Computed values

crystal; space group; case; experimental value; functional; remark; result
Ti2ZrN3; C2/m; (010) biaxial strain, ε = +2.4%; -; DFT (r2SCAN); -; "density of states within about 0.4 eV of the Fermi level 0.407 states/eV per atom; energy relative to the unstrained cell 19.15 meV/atom; mean in-plane stress, positive in tension 11.96 GPa"
Li4RbCsCl6; C2/m; -; -; GLLB-SC; -; computed band gap 9.2 eV
NaMnF3; Pnma; -; a = 5.747, b = 8.004, c = 5.548 Å (diffraction, on the paper's own axes); PBE+U; -; "lattice constant a 5.830 Å; lattice constant b 8.117 Å; lattice constant c 5.617 Å"
Si2CGe; R3m; -; -; DFT (PBEsol); -; "lattice constant a 3.405 Å; lattice constant c 35.58 Å; density 3.926 g/cm³; mean distance to the nearest neighbour 2.054 Å"
tetragonal HfO2; -; -; HfO2 (monoclinic, P21/c): formation enthalpy = -1113 kJ/mol (298 K); SevenNet-0 (machine-learned potential); -; energy of formation -3.5 eV per atom
NiPtFe2; Pmm2; -1.5% equibiaxial strain in (010), other strain components zero; -; DFT (r2SCAN); -; "density of states within about 0.2 eV of the Fermi level 0.787 states/eV per atom; mean Fermi velocity 3.305 10⁵ m/s; spin polarisation near the Fermi level -65.91 %; largest spin moment on one atom 2.968 μB"
Pd6PtCo7; P4/mmm; -; -; DFT (PBEsol); -; net moment 1.1 μB per atom
SnSSe; -; sheet, -1.2% biaxial strain in its plane; -; hybrid DFT (HSE06); doubtful; ionization potential 6.4 eV
Ba2TiSnO6; Fm-3m; -; -; HSEsol; -; computed band gap 4.4 eV
tetragonal GeO2; -; (110) biaxial strain, ε = +2.25%; -; MACE-MPA-0 (machine-learned potential); -; "energy relative to the unstrained cell 16.81 meV/atom; mean in-plane stress, positive in tension 11.76 GPa"
corundum-type Ga2O3; -; (0001) biaxial strain, ε = -1.5%; -; DFT (PBEsol); -; strain normal to the (0001) plane 1.234 %
ZnBaOSe; Pm; -; -; DFT (PBE); -; volume 23 Å³ per atom
orthorhombic Ag2SO4; Fddd; -; -; DFT (r2SCAN); without LO-TO splitting; top optical phonon 1082 cm⁻¹
B2 RbBr; -; -; RbBr (Fm-3m): band gap = 7.2 eV; GW (G0W0@PBE); -; computed smallest direct gap 6.750 eV
B2 AlPd; Pm-3m; under 20 GPa; -; revPBE; -; volume 13 Å³ per atom
Re2O4Cl5; P1; -; -; rev-vdW-DF2; doubtful; hole mass (harmonic mean over directions) 6.303 m_e
VTi3B4; Pm; -; -; DFT (r2SCAN); -; density of states within about 0.2 eV of the Fermi level 0.454 states/eV per atom
TaBiSe4; -; ultrathin sheet; -; DFT (PBE); -; density of states within about 0.2 eV of the Fermi level 0.299 states/eV per atom
AgI; Fm-3m; -; AgI (P6mm): volume = 34.45 Å³/atom (diffraction); PET-OMAD-S (machine-learned potential); -; volume 27 Å³ per atom
AlBN2; R3m; (0001) biaxial strain, ε = +1%; -; HSE06@PBE; -; computed band gap 4.5 eV
Fe4ErC; P6/mmm; -; -; DFT (PBE); -; energy of formation -0.1 eV per atom
ZnGa2S4; I-4; on the lattice of ZnGa2Se4; -; DFT (PBEsol); -; "lowest optical phonon at the zone centre (negative if imaginary) 98.20 cm⁻¹; mean electronic relative permittivity 5.948; long-wavelength refractive index (mean over directions) 2.439"
periclase (MgO); -; (001) biaxial strain, ε = -1.6%; -; DFT (r2SCAN); -; hole mass (harmonic mean over directions) 1.000 m_e
wurtzite GaN; P63mc; +0.5% strain applied along the [11-20] axis; -; GFN1-xTB (tight binding); -; "energy relative to the unstrained cell 0.151 meV/atom; uniaxial stress, positive in tension 0.750 GPa"